How well do first-principles methods describe rock-salt YP?

### Band gap
| source | value | notes |
|---|---|---|
| experiment | 1.0 eV | - |
| r²SCAN | 0.00 eV | calculated |
| revPBE | 0.00 eV | calculated |
| vdW-DF2 | 0.00 eV | calculated |
| PBE+SOC | 0.00 eV | calculated |
| BEEF-vdW | 0.00 eV | calculated |
| HSE | 0.00 eV | calculated |
| GGA-PBE | 0.00 eV | calculated |
| GGA-PBEsol | 0.00 eV | calculated |
| TPSS | 0.00 eV | calculated |
| AM05 | 0.00 eV | calculated |
| BLYP | 0.00 eV | calculated |
| vdW-DF-C09 | 0.00 eV | calculated |
| HSEsol | 0.00 eV | calculated |
| LDA | 0.00 eV | calculated |

### Formation energy
| source | value | notes |
|---|---|---|
| experiment | -73.7 kcal/mol, or -1.6 eV/atom | formation enthalpy, NaCl type |
| GGA-PBE | -1.671 eV/atom | calculated |
| r2SCAN+rVV10 | -1.885 eV/atom | calculated |
| r²SCAN | -1.873 eV/atom | calculated |
| LDA | -1.727 eV/atom | calculated |
| GGA-PBEsol | -1.688 eV/atom | calculated |
| LAK | -1.813 eV/atom | calculated |
| PET-OMAD-S (machine-learned potential) | -1.687 eV/atom | calculated |

### Lattice constant a
| source | value | notes |
|---|---|---|
| experiment | 5.661 Å | X-ray diffraction |
| experiment | 5.652 Å | diffraction |
| GGA-PBE | 5.669 Å | calculated |
| r²SCAN | 5.681 Å | calculated |